First-principles data

Within HSE06, zirconium niobium chromium nitride (ZrNb₃CrN₅) (#44) is found to have a net moment of 0.16 μB per atom.
Within r²SCAN, ZnAu₂Ga intermetallic (#194) (at 7.5 GPa) is found to have a lattice constant a of 4.258 Å, a lattice constant c of 8.406 Å, a density of 13.31 g/cm³, a mean distance to the nearest neighbour of 2.631 Å, a shortest distance from Ga to its first shell of neighbours of 2.577 Å and a longest distance from Ga to its first shell of neighbours of 2.577 Å.
Within PET-MAD-S 1.6+D3(BJ) (machine-learned potential), C₆F₄Cl₂ (#14) is found to have a lowest optical phonon at the zone centre (negative if imaginary) of 23.74 cm⁻¹.
C₂As₂Te₃ (#62) was studied in LDA, where its calculated smallest direct gap equals 0.448 eV.
As measured, BaSi2 (Pnma) has a volume of 29.03 Å³/atom (diffraction). orthorhombic BaSi2 (Pnma) was studied in r²SCAN, where its volume equals 29.5 Å³ per atom.
Co₄AgAl₅ intermetallic (#123) was studied in PET-OMat-S (machine-learned potential), where its bulk modulus equals 144 GPa.
Within PET-OMat-S (machine-learned potential), magnesium gallium telluride (MgGa₂Te₄) (#39) is found to have an energy of formation of -0.48 eV per atom.
Within optB88-vdW, In2TeSe (Fmmm) (remark: doubtful: the gap is so narrow that the bands may be crossed or inverted) is found to have a calculated band gap of 0.06 eV.
francium chromium fluoride (FrCrF₆) (#166) ((101̄1)-layered antiferromagnetic order) was studied in PBEsol, where its largest spin moment on one atom equals 0.974 μB and its energy relative to the ferromagnetic start equals 7.33 meV per Cr atom.
Within r²SCAN, Au₂GaAsSe₄ (#82) is found to have a volume of 26.0 Å³ per atom.
Ag₂ZnSiO₄ (#7) (biaxially strained by +1.6% in the (001) plane) was studied in r²SCAN (remark: doubtful), where its hole mass (harmonic mean over directions) equals 3.363 m_e.
Within r2SCAN+D3(BJ), C₅H₇N₁₁O₆ (#2) (at 0.5 GPa) is found to have a calculated smallest direct gap of 1.843 eV.